Simulation summary

Task: estimate the r2SCAN result for BC5Na in Pm, no. 6.
Answer: volume 11.1 Å³/atom

Q: What does a learned potential, on a structure that the potential relaxed and DFT didn't give for F6Rb2S in P-3m1, no. 164?
A: The volume by a learned potential, on a structure that it relaxed and DFT didn't is 15.36 Å³ per atom, the formation energy by a learned potential, on a structure that it relaxed and DFT didn't is -2.135 eV per atom and the energy above rivals by a learned potential, on a structure that it relaxed and DFT didn't is 120 meV per atom.

Q: What does HSEsol give for AlCsPoTe in Fmmm, no. 69?
A: The theoretical band gap is 2.22 eV.

Task: estimate the r²SCAN+rVV10 result for BaMg2N2 in I4/mmm.
Answer: energy of formation -0.82 eV/atom

Task: estimate the r2SCAN result for Al2CaS4 in I-4, no. 82.
Answer: electronic permittivity by r2SCAN 4.33

Measurements on Br3Sc (R-3) find an optical gap of 3.5 eV (p to d band edge, approximate, optical absorption).
Q: What does r²SCAN+D4 give for Br3Sc in P63/mmc, no. 194?
A: The theoretical band gap is 2.47 eV.

Task: estimate the r²SCAN+D4 result for WAs2 in C2/m (no spin).
Answer: energy of formation -0.10 eV/atom

Q: What does r2SCAN give for Be2Cu2NiZr in Cmmm, no. 65?
A: The volume is 12.0 Å³/atom.

Task: estimate the r2SCAN result for FeNpSi2 in P21/m, no. 11.
Answer: energy of formation -0.52 eV/atom

Q: What does the RPA on the volume (on PBEsol's orbitals) give for BeFeSi in Fdd2, no. 43?
A: The volume by the RPA is 9.93 Å³ per atom.

Task: estimate the r²SCAN+U result for CoFeF6 in P21.
Answer: net moment 0.00 μB/atom

Task: estimate the r²SCAN+U result for GeMnO4 in I41md, no. 109.
Answer: volume 9.3 Å³/atom

Task: estimate the PBEsol result for Li4S4Sn in Fmm2, no. 42.
Answer: energy of formation -0.99 eV/atom

Task: estimate the PBE result for B4NiZr in P-62m, no. 189.
Answer: energy of formation -0.44 eV/atom

Q: What does r2SCAN give for CLi5N3 in Cm, no. 8?
A: The volume is 8.1 Å³/atom.

Task: estimate the PBE result for Cs2NaLuCl6 double perovskite in Fm-3m.
Answer: density 3.54 g/cm³, energy above competing phases -19 meV/atom and cohesive energy 3.70 eV/atom

Q: What does r2SCAN give for CdTiO3 in Pna21?
A: The net moment is 0.00 μB/atom.

In the lab, AlO4P (P3221) shows a volume of 12.88 Å³/atom (298 K, diffraction).
Task: estimate the r2SCAN result for chabazite-type AlO4P.
Answer: volume 22.8 Å³/atom

Task: estimate the r2SCAN result for Ge2LiN3 in Cc, no. 9.
Answer: volume 10.9 Å³/atom

Q: What does r²SCAN+U give for ClCr2F5 in I41md, no. 109?
A: The volume is 17.8 Å³/atom.

Task: estimate the a learned potential, which relaxed it where DFT didn't result for Ga6HfMn6 in P6/mmm, no. 191.
Answer: volume, as a learned potential alone relaxes it 14.55 Å³ per atom, formation energy, as a learned potential alone relaxes it -0.221 eV per atom and energy above rivals, as a learned potential alone relaxes it 36 meV per atom

Q: What does r2SCAN give for NaNbS6 in Cc, no. 9?
A: The density is 2.95 g/cm³, the energy above competing phases is -12 meV/atom and the cohesive energy is 3.93 eV/atom.

Q: What does r2SCAN give for BPd6Sn2 in Fm-3m, no. 225?
A: The net moment is 0.00 μB/atom.

Task: estimate the PBE result for Be2C2Mo in P63/mmc, no. 194.
Answer: volume 8.2 Å³/atom

Task: estimate the HSE06 result for Fe2NNaO2 in P21, no. 4.
Answer: energy of formation -1.21 eV/atom

Q: What does r2SCAN give for IrPb2 in Fd-3m?
A: The volume is 27.8 Å³/atom.

Task: estimate the PBE result for perovskite CaHfO3.
Answer: theoretical least direct gap 4.45 eV

Q: What does r2SCAN give for BaCo2O8P2 in P-3, no. 147?
A: The net moment is 0.00 μB/atom.

Q: What does r2SCAN give for ordered CoSe0.5S1.5 in P21, no. 4?
A: The theoretical band gap is 0.00 eV.

Task: estimate the r2SCAN result for AsCaK in P-6m2, no. 187.
Answer: density 2.34 g/cm³ and cohesive energy 2.71 eV/atom

Q: What does r2SCAN give for FePt3V2 in Cmmm, no. 65?
A: The density is 14.45 g/cm³, the cohesive energy is 5.74 eV/atom and the states at Fermi level is 0.589 per eV per atom.

Q: What does r2SCAN give for NiO6Sb2Tc in R3, no. 146?
A: The energy of formation is -1.41 eV/atom.